Calculated properties

HSE06+D3(BJ) gives a two-dimensional structure of VOBr2 (Immm) (1L) a calculated bandgap energy of 1.05 eV. DFT (LDA) predicts that the (100) surface of KAgInCl6 (C2) (6.9 Å film) has a calculated bandgap energy of 0.00 eV. DFT-HSE06 predicts that PbAgCe(10-10) surface (P6_3mc) (thickness t = 8.4 Å) has a calculated bandgap energy of 0.00 eV. r²SCAN+SOC predicts that the (010) surface of Hf2MoPtSi2 (Pmc21) (15.4 Å film) has a calculated bandgap energy of 0.00 eV. HISS predicts that AlZnLa(0 1 0) surface (Pnma) (thickness t = 9.3 Å) has a calculated bandgap energy of 0.00 eV. vdW-DF-cx gives Ir2Hf2Ca(1 0 0) surface (I4/mmm) (thickness t = 8.8 Å) a calculated bandgap energy of 0.00 eV. HSEsol predicts that Be2MgSe3(0 1 0) surface (Cc) (thickness t = 5.8 Å) has a calculated bandgap energy of 3.26 eV. TM predicts that AuLiP2(0 1 0) surface (C2/m) (thickness t = 11.3 Å) has a calculated bandgap energy of 0.00 eV. DFT-HSE06 gives ordered Ga0.6Al0.4P0.8Sb0.2 (Cm) a calculated bandgap energy of 1.42 eV. DFT-HSE06 predicts that Co2Sc(10-10) surface (P6_3/mmc) (thickness t = 4.1 Å) has a calculated bandgap energy of 0.00 eV. Experiment gives bulk Co2Sc (MgCu2 type, Fd-3m) a band gap of 0 eV (a metal, no gap). HISS predicts that the (110) surface of AgCuAu2Sn2 (Cmme) (10.6 Å film) has a calculated bandgap energy of 0.00 eV. GAM gives ordered Mg0.25Zn0.75Te(11-20) surface (P3m1) (thickness t = 8.7 Å) a calculated bandgap energy of 2.15 eV. Experimentally, bulk Mg0.25Zn0.75Te (alloy, F-43m) has a band gap of 2.4 eV (UV-vis-NIR transmittance). HISS+SOC predicts that MoZr2Si6(0 0 1) surface (C222) (thickness t = 6.7 Å) has a calculated bandgap energy of 0.00 eV. HSE06+D3(BJ) gives a two-dimensional structure of ordered Hf0.75Ti0.25S0.75Se1.25 (Pm) (2 layers thick) a calculated bandgap energy of 0.96 eV. DFT-HSE06 predicts that Cu2CoIrS4 (Pm) has a calculated bandgap energy of 1.43 eV. DFT-HSE06 predicts that AlInO3(1 0 0) surface (Pnma) (thickness t = 7.9 Å) has a calculated bandgap energy of 3.25 eV. DFT-HSE06 predicts that Mo8Ta(1 0 0) surface (I4/mmm) (thickness t = 9.4 Å) has a calculated bandgap energy of 0.00 eV. DFT-PBEsol predicts that MoTa3(1 0 0) surface (Pmma) (thickness t = 4.6 Å) has a calculated bandgap energy of 0.00 eV. HSE12 predicts that the (010) surface of Y2PdGe (Amm2) (5.8 Å film) has a calculated bandgap energy of 0.00 eV. HSE12s gives GaInZn2Sr (I4mm) a calculated bandgap energy of 0.00 eV. DFT-r2SCAN predicts that ReSrO3(0 0 1) surface (C2/m) (thickness t = 12.5 Å) has a calculated bandgap energy of 0.00 eV. BEEF-vdW gives a two-dimensional structure of TiGeTe4 (Cmc2_1) (1L) a calculated bandgap energy of 0.47 eV. DFT-PBEsol gives the (100) surface of Ag8Al (I4/mmm) (4.3 Å film) a calculated bandgap energy of 0.00 eV. DFT (LDA) gives a two-dimensional structure of SnAsTe3 (R3m) (1L) a calculated bandgap energy of 0.00 eV.